Calculated properties

Within r2SCAN, ZrTiNb4N6 [C2] is found to have an atomic volume of 11 Å³/atom.

CuInBr4 [C2/m] was studied in LDA, where its atomic volume equals 25 Å³/atom.

Within PBEsol, BaCuGaP$_2$ [I$\bar{4}$m2] (-0.5% [100] uniaxial strain) (remark: doubtful) is found to have an average DOS within approximately ±0.2 eV of the Fermi level of 0.111 states/eV per atom and an axial stress under uniaxial loading (tensile positive) of -0.755 GPa.

1T-TiSe$_2$ (at a pressure of 3 GPa) was studied in rev-vdW-DF2, where its min. optical phonon freq. at Γ (imag. as negative) equals 143.4 1/cm.

Within LDA, TiWAl$_2$ [Cmmm] is found to have an atomic volume of 15 Å³/atom.

Rb$_2$InGaSe$_4$ [I$\bar{4}$2m] was studied in PBEsol, where its lattice parameter along the a axis equals 8.217 Å, its c lattice constant equals 6.779 Å, its density equals 4.872 g/cm3 and its average distance from each atom to its closest neighbor equals 2.707 Å.

Within PBEsol, antifluorite K2O [Fm-3m] (+1.6% uniaxial strain along [111], other dimensions held) is found to have a low-frequency dielectric constant of 9. Experimentally, unstrained K2O (Fm-3m) has a static permittivity of 16 (at 450 MHz).

Within SevenNet-l3i5 (machine-learned potential), Cu3Au-type PtNi$_3$ is found to have a Hill-averaged shear modulus G$_H$ of 76.64 GPa, a Hill Young's modulus E$_H$ of 205.2 GPa, an elastic constant C$_{11}$ of 279.5 GPa, an elastic constant C$_{12}$ of 178.8 GPa, an elastic constant C$_{44}$ of 101.6 GPa and a Poisson's ratio (Voigt–Reuss–Hill average) of 0.339.

Within PBE, HfSeO5 [Pnma] is found to have a density of 4.526 g/cm3, an average distance from each atom to its closest neighbor of 1.730 Å, a lattice parameter along the a axis of 12.11 Å, a unit-cell parameter b of 5.699 Å, a c lattice constant of 7.175 Å and a mean bond length between the Hf site and its 6 nearest neighbours of 2.099 Å.

Within PBEsol, CdZn2S2Se [I-4m2] (-1% uniaxial strain along [100]) is found to have a c lattice constant of 17.06 Å, a density of 4.866 g/cm3, an average distance from each atom to its closest neighbor of 2.384 Å, a minimum first-shell distance around Zn of 2.338 Å, a maximum first-shell bond length around zinc of 2.433 Å and an average lateral strain of 0.319 %.

Within LDA, CuHgI$_4$ [P$\bar{4}$m2] (remark: doubtful: it includes the strain energy of another functional's geometry) is found to have a heat of formation of -0.5 eV per atom.

Within PBEsol, W$_2$MoO$_9$ [Cmmm] (+2% [010] uniaxial strain) (remark: doubtful: the gap is so narrow that the bands may be inverted) is found to have a CBM effective mass of 0.22 m0.

ScTaO$_4$ [P2$_1$] (+4.5% isotropic strain within the (100) plane) was studied in LDA, where its atomic volume equals 11 Å³/atom.

Zn7Cu3 [C2] was studied in PET-OMat-S (machine-learned potential), where its bulk modulus equals 99 GPa.

rock-salt YSe [Fm$\bar{3}$m] was studied in PBEsol, where its average DOS within approximately ±0.2 eV of the Fermi level equals 0.495 states/eV per atom, its avg. Fermi velocity v$_F$ equals 8.501 10⁵ m/s and its melting temperature T$_m$ equals 2264 K. Experiment gives it a melting point of 2380 K (polycrystal, visual polythermal analysis).

c-BP was studied in GLLB-SC, where its CBM effective mass equals 0.32 m0. Measurements on BP (F-43m) find an electron mass of 0.67 m_e (zincblende, 300 K).

Within PBE+D3(BJ), 1T-HfS$_2$ is found to have a density of 6.204 g/cm3, an average distance from each atom to its closest neighbor of 2.542 Å, a lattice parameter along the a axis of 3.607 Å, a c lattice constant of 5.764 Å and a mean bond length between the Hf site and its 6 nearest neighbours of 2.542 Å. In experiments on it, the density is 6.03 g/cm³ and a = 3.623 Å.

CsRbOs4O12 [I-4m2] was studied in r2SCAN (remark: doubtful: it includes the strain energy of another functional's geometry), where its heat of formation equals -1.3 eV per atom.

ordered Sn$_{0.75}$Si$_{0.25}$O$_2$ [C2/m] (-1% isotropic strain within the (001) plane) was studied in r2SCAN, where its maximum first-shell bond length around tin equals 2.088 Å and its (001) out-of-plane strain equals 1.136 %.

Ge$_7$Si$_5$ [Cm] (-1.2% isotropic strain within the (001) plane) was studied in GFN1-xTB (tight binding), where its strain energy per atom equals 2.773 meV/atom and its mean in-plane stress (negative in compression) equals -1.630 GPa.

Within CHGNet 0.3.0+D3(BJ) (machine-learned potential), SiBr$_3$ [C2/m] is found to have a min. optical phonon freq. at Γ (imag. as negative) of 12.69 1/cm.

Within r2SCAN, ordered Sc$_{0.75}$Al$_{0.25}$N [C2/m] (-1.6% isotropic strain within the (001) plane) is found to have a min. optical phonon freq. at Γ (imag. as negative) of 170.9 1/cm.

LaYO3 [P3m1] was studied in SCAN, where its CBM effective mass equals 1.00 m0.

NaBH$_4$ [Cmcm] was studied in HSE06@PBE, where its calculated E$_{gap}$ equals 7.8 eV.

Within PBEsol, Al5BN6 [R3] is found to have an atomic volume of 10 Å³/atom.

Within r2SCAN, GaI$_3$O$_9$ [P6$_3$] is found to have a low-frequency dielectric constant of 8.

Within EAM (force field), Ta2W2Mo3 [C2/m] (-0.8% biaxial strain in the (001) plane) is found to have a strain energy per atom of 2.884 meV/atom and a mean in-plane stress (negative in compression) of -3.567 GPa.

KNaAl2Te4 [I422] (-3% uniaxial strain along [001]) was studied in PBEsol, where its min. optical phonon freq. at Γ (imag. as negative) equals 46.26 1/cm.

Within LDA, CrFeCN [P3m1] (-0.8% isotropic strain within the (0001) plane) is found to have a magnetic moment of 0.6 μB per atom.

Within r2SCAN, a sheet of HfNbS4 (-1% biaxial strain in its plane) is found to have an average DOS within approximately ±0.2 eV of the Fermi level of 0.342 states/eV per atom.

VTaO4 [Cmmm] (at 20 GPa) was studied in PBEsol, where its lattice parameter along the a axis equals 6.407 Å, its unit-cell parameter b equals 6.478 Å, its c lattice constant equals 2.926 Å, its density equals 8.091 g/cm3, its average distance from each atom to its closest neighbor equals 1.925 Å and its minimum first-shell distance around Ta equals 1.945 Å.

Within revPBE, GeSb$_2$Se$_4$ [I$\bar{4}$m2] is found to have a heat of formation of -0.2 eV per atom.